compound	space group	system	expt.	theory	calculated band gap [eV]
Ni	Fm3̄m	(110) surface, 6.2 Å film	bulk Ni (Fm-3m): band gap 0 eV (a metal, no gap)	PBE	0.00
In₃AlSe₄	P1	2D sheet, 2 layers	-	PBE0@PBE	2.83
SrSiN₂	P2₁/c	-	optical gap 4.2 eV (roughly, at an unstated temperature)	HSE06@PBE	4.29
Na4SSe	P4/mmm	(101) surface, 7.7 Å film	-	HSE06@PBE	3.09
SrS	-	(001)-cut slab, about 12 Å thick, with Mg for the outermost Sr	-	PBE0@PBE	3.33
bcc Mo	-	-	band gap 0 eV (a metal, no gap)	PBEsol+SOC	0.00
Si2GeN4	P1	-	-	LDA	3.85
HfO₂	P4₂/nmc	(101) surface, 11.9 Å film	bulk HfO2 (phase not stated): band gap 6.0 eV	PBEsol	4.10
SnSi₃	R3m	(112̄0) surface, 4.0 Å film, hydrogen-capped	-	HSEsol	2.70
SnGeSe2	R3m	(11-20) surface, 6.2 Å film	-	HSE06@PBE	1.00
Al₂GaInO₆	R3	-	-	HSE06@PBE	4.77
Mo₃W₃B₂P₂	Amm2	-	-	PBEsol	0.00
zinc-blende AlSb	-	(110) surface, 8.8 Å film	bulk AlSb (sphalerite, F-43m): band gap 1.6 eV (298 K)	PBE	0.78
InGa4As5	Imm2	(100) surface, 6.2 Å film	Ga0.8In0.2As (alloy, F-43m): band gap 1.13 eV (film, 300 K, direct, epitaxial single crystal on (100) GaAs, n = 1e17 to 1e18 cm-3, electroreflectance)	HSEsol	0.92
TiO	P6̄m2	(112̄0) surface, 4.2 Å film	-	PBEsol	0.00
wolframite-type WZnO₄	-	(001) surface, 9.8 Å film	-	HSE06@PBE	4.75
Al₂InN₃	P3m1	(112̄0) surface, 6.5 Å film	-	r2SCAN	1.59
WZnSrBaO₆	F4̄3m	-	WZnSrBaO6 (Fm-3m): band gap 3.5 eV (powder, 295 K, diffuse reflectance)	HSE06	4.00
Zn₂Mg₃O₅	C2/m	(100) surface, 17.3 Å film	-	PBE+U	0.00
InSc₂N₃	C2/m	(100) surface, 6.8 Å film	-	PBEsol	0.64
CdNa₂Si	F4̄3m	(110) surface, 4.9 Å film	-	PBEsol	0.00
Ta₂Zr	I4/mmm	(100) surface, 8.4 Å film	-	PBEsol	0.00
ScTaS6	Pm	sheet, 1 layer	-	LDA (VWN)	0.00
NbTaO₅	C2/m	-	-	PBE0+D3(BJ)-ATM	4.00
A-type Y₂O₃	-	-	Y2O3 (Ia-3): band gap 5.6 eV (approximate value)	HSE06@PBE	5.90
GaInSc₂Mg₂C₄	I4̄2m	-	-	HSEsol	1.46
rock-salt SnTe	Fm-3m	-	band gap 0.18 eV	HSEsol	0.24
B₂NP	R3m	-	-	HSE06	1.15
AlGaCu	-	(110)-cut slab, about 8 Å thick, with In for the outermost Al	-	PBE	0.00
CdBiO2Cl	P21/m	-	-	PBE+D3(BJ)	2.96
Bi2Te3-type In₂Te₃	-	2D sheet, 3 layers	bulk In2Te3 (α, F-43m): band gap 1.2 eV (0 K)	r2SCAN+D4	0.00
zircon-type YAsO4	I41/amd	(110) surface, 10.0 Å film	-	PBEsol	3.49